First-principles data

Calculations on Fe2Pt2PdNi3 (P4mm) with r²SCAN yield a density of states within about 0.4 eV of the Fermi level of 0.668 states/eV per atom, a spin polarisation near the Fermi level of -53.94 % and a largest spin moment on one atom of 3.456 μB. With GGA-PBEsol, we obtain for Mg$_{3}$BN$_{3}$ (P4/mmm, #123) a volume of 10.7 Å³/atom. In the lab, Mg3BN3 (P63/mmc) shows a volume of 12.46 Å³/atom (diffraction). Calculations on pentlandite-type FeCo$_{8}$S$_{8}$ with PBEsol+DMFT yield a largest lasting moment of a d shell in the paramagnet of 0.151 μB and a largest instantaneous moment of a d shell of 1.611 μB. Calculations on $\mathrm{Y_{Sc}}$ in ScRhIn$_{5}$ (P4/mmm, #123) (substitution level 1/4) with GGA-PBEsol yield a density of states within about 0.4 eV of the Fermi level of 0.347 states/eV per atom. With WC, we obtain for LuFe$_{4}$Ge$_{2}$(100) (P4$_{2}$/mnm, #136) (film 10.5 angstroms in thickness) (remark: doubtful: it includes the strain energy of another functional's geometry) a surface energy of 2.16 J/m2. Calculations on LiTaO$_{2}$(11$\bar{2}$0) (P6$_{3}$/mmc, #194) (film 5.8 angstroms in thickness) with LDA yield an ionization energy of 3.02 eV. Calculations on La$_{2}$PdPtSi$_{2}$ (Pc, #7) with AM05 yield a density of states within about 0.4 eV of the Fermi level of 0.664 states/eV per atom. Calculations on In$_{2}$AlGa$_{3}$Se$_{6}$ (Cm, #8) with rev-vdW-DF2 yield a volume of 26.6 Å³/atom. Calculations on the (110) surface of TaVRuAl (F-43m) (8.7 Å film) with GGA-PBEsol yield a work function of 4.61 eV. With MACE-MPA-0 (machine-learned potential), we obtain for $\mathrm{Ta_{V}}$ in Rb$_{2}$VAs$_{2}$ (Ibam, #72) (substitution level 1/6) a substitution energy of -0.10 eV. With HSE, we obtain for $\mathrm{P_{S}}$ (site 1 of 3) in Mg$_{2}$Zn$_{2}$S$_{3}$Se (Pm, #6) (substitution level 1/12) a lattice constant a of 6.460 Å, a lattice constant b of 4.000 Å, a lattice constant c of 6.896 Å, a mean distance from the doped site to its 4 nearest neighbours of 2.452 Å and a change in volume per atom of 0.580 %. Calculations on CdGaSbSe (R3m, #160) with r²SCAN yield a lattice constant a of 4.327 Å and a lattice constant c of 21.34 Å. Calculations on Ge$_{3}$Bi$_{2}$Te$_{6}$ (Cm, #8) with r²SCAN yield a density of states within about 0.4 eV of the Fermi level of 0.264 states/eV per atom. With r2SCAN+rVV10, we obtain for neutral $\mathrm{V_{Si}}$ (site 1 of 3) in Ca$_{2}$CoPt$_{3}$Si$_{4}$ (P$\bar{4}$m2, #115) (supercell of 30 atoms) a density of states within about 0.4 eV of the Fermi level of 0.466 states/eV per atom, a spin polarisation near the Fermi level of 2.36 % and a largest spin moment on one atom of 1.044 μB. Calculations on VCoNi$_{2}$Si$_{5}$(100) (Imm2, #44) (film 5.7 angstroms in thickness) with vdW-DF3-opt2 yield a density of states within about 0.2 eV of the Fermi level of 0.490 states/eV per atom. Calculations on LuSc$_{5}$Hf$_{2}$N$_{8}$ (Immm, #71) with PET-OMat-S (machine-learned potential) yield a volume of 11.8 Å³/atom. Calculations on neutral $\mathrm{Sc_{Sr}}$ in Sr$_{2}$ScTiO$_{6}$ (C2/m, #12) (supercell of 30 atoms) with r²SCAN yield a mean outward shift of the defect site's first shell of neighbours of -0.076 Å and a largest shift of a host atom of 0.669 Å. Calculations on the (100) surface of Cd4HgSeTe4 (Imm2) (9.1 Å film) with r²SCAN yield a theoretical band gap of 1.59 eV. With HISS, we obtain for a slab model of the (0001) surface of Ag$_{4}$Cu (slab thickness ca. 11 Å, Miller indices {111} in the underlying cubic lattice, Li substitution at the outermost Ag positions) a density of states within about 0.2 eV of the Fermi level of 0.311 states/eV per atom. With r²SCAN, we obtain for neutral $\mathrm{H_{i}}$ in Mn$_{6}$CN$_{2}$ (P$\bar{3}$1m, #162) (supercell of 27 atoms) a density of states within about 0.4 eV of the Fermi level of 0.485 states/eV per atom, a spin polarisation near the Fermi level of -10.43 %, a net spin moment of the cell of 44.94 μB and a largest spin moment on one atom of 2.527 μB. Calculations on La$_{2}$Rh$_{2}$Pd (P4/mbm, #127) with EV93 yield a theoretical band gap of 0.00 eV. With GGA-PBEsol, we obtain for NbRhAl2 (P4/mmm) a density of states within about 0.2 eV of the Fermi level of 0.389 states/eV per atom, a mean Fermi velocity of 4.808 10⁵ m/s, a shear modulus (Hill average) of 87.79 GPa, a Young's modulus (Hill average) of 225.9 GPa, an elastic constant C11 of 300.9 GPa and an elastic constant C12 of 107.0 GPa. With r²SCAN, we obtain for Ca$_{2}$Pt$_{2}$In(100) (C2/c, #15) (film 14.5 angstroms in thickness) a mean distance to the nearest neighbour of 2.770 Å, a distance between the film's outermost nuclei of 12.88 Å and a shortest distance between two atoms of 2.618 Å. Calculations on TaPtSe$_{3}$Te (Cm, #8) with optB88-vdW yield a density of states within about 0.4 eV of the Fermi level of 0.479 states/eV per atom.